HSE06+D3 predicts that Ag2Gd (I4/mmm) has an atomic volume of 20.7 Å³ per atom. Experimentally, Ag2Gd (I4/mmm) has a volume of 21.84 Å³/atom (diffraction). DFT (LDA) predicts that CaTi2O4-type magnesium chromite has a heat of formation of -2.38 eV atom⁻¹. In the lab, MgCr2O4 (Fd-3m) shows a formation enthalpy of -1771.1 kJ/mol, or -2.6223 eV/atom (298 K). optB86b-vdW predicts that YAB (YAl3(BO3)4) (R32) has an orientation-averaged shear modulus G of 78.8 GPa, an isotropic modulus of elasticity E of 208 GPa, an orientation-averaged Poisson's ratio of 0.321, an elastic stiffness c11 of 384 GPa, an elastic stiffness c12 of 210 GPa and an elastic stiffness c13 of 94.7 GPa. When it is measured, the C11 is 404.7 GPa (295 K, ultrasonic pulse-echo), the C12 is 211.4 GPa (295 K, ultrasonic pulse-echo) and the C13 is 97.5 GPa (295 K, ultrasonic pulse-echo). hybrid DFT (HSE06) predicts that rocksalt niobium(IV) carbide has a unit-cell parameter a of 4.452 Å. In the lab, it shows a = 4.471 Å (NaCl type, powder, 301 K, X-ray diffraction). r2SCAN with independent particles and G0W0's gap, where absorption reaches 1 per μm gives Li2TiGeO5 (P4/nmm) (on the r2SCAN structure) (remark: by direct transitions alone, 0.49 eV above the indirect gap) a theoretical optical band gap of 7.01 eV. PBE0 gives FeGa3 (P42/mnm) an atomic volume of 15.4 Å³ per atom. Experiment gives it a volume of 16.12 Å³/atom (diffraction). revPBE predicts that zincblende aluminium phosphide has an ion-clamped dielectric constant of 8.01. Experiment gives it an electronic permittivity of 7.54. r2SCAN+rVV10 predicts that Fe3Al2Si4 (Cmcm) has a unit-cell parameter a of 3.621 Å, a cell parameter along the b axis of 12.100 Å and a c-axis lattice parameter of 9.960 Å. Experiment gives Fe3Al2Si4 (Cmcm) a = 3.669, b = 12.385, c = 10.147 Å (293 K, diffraction, on the paper's own axes). optB86b-vdW gives rocksalt ytterbium monophosphide a heat of formation of -1.27 eV atom⁻¹. DFT (r2SCAN) gives gamma′-Fe4N (Pm-3m) a cohesive energy E_coh of 4.75 eV atom⁻¹. DFT (r2SCAN) gives TiBe12 (titanium dodecaberyllide) (I4/mmm) a unit-cell parameter a of 7.321 Å and a c-axis lattice parameter of 4.151 Å. When TiBe12 (I4/mmm) is measured, a = 7.35, c = 4.19 Å (D2b, alternative cell to larger D2a cell). BLYP gives LiBaF3 (barium lithium fluoride) (Pm-3m) a heat of formation of -3.62 eV atom⁻¹. AM05 predicts that KLuW2O8 (KLuW) (C2/c) (remark: without LO-TO splitting) has a highest phonon wavenumber at q = 0 (without LO–TO splitting) of 927 cm-1. HSE06, corrected for spin-orbit coupling gives K2WO4 (potassium wolframate) (C2/m) a heat of formation of -2.19 eV atom⁻¹. Experimentally, K2WO4 (C2/m) has a formation enthalpy of -1581 kJ/mol. vdW-DF-cx predicts that D022 TaPd3 (I4/mmm) has a unit-cell parameter a of 3.881 Å and a c-axis lattice parameter of 7.965 Å. In the lab, TaPd3 (I4/mmm) shows a = 3.89 Å (TiAl3 type (DO22)). r2SCAN+D3 gives BiSeI (bismuth selenide iodide) (Pnma) a unit-cell parameter a of 8.816 Å, a cell parameter along the b axis of 4.228 Å and a c-axis lattice parameter of 10.699 Å. As measured, it has a = 8.707, b = 4.22, c = 10.584 Å (on the paper's own axes).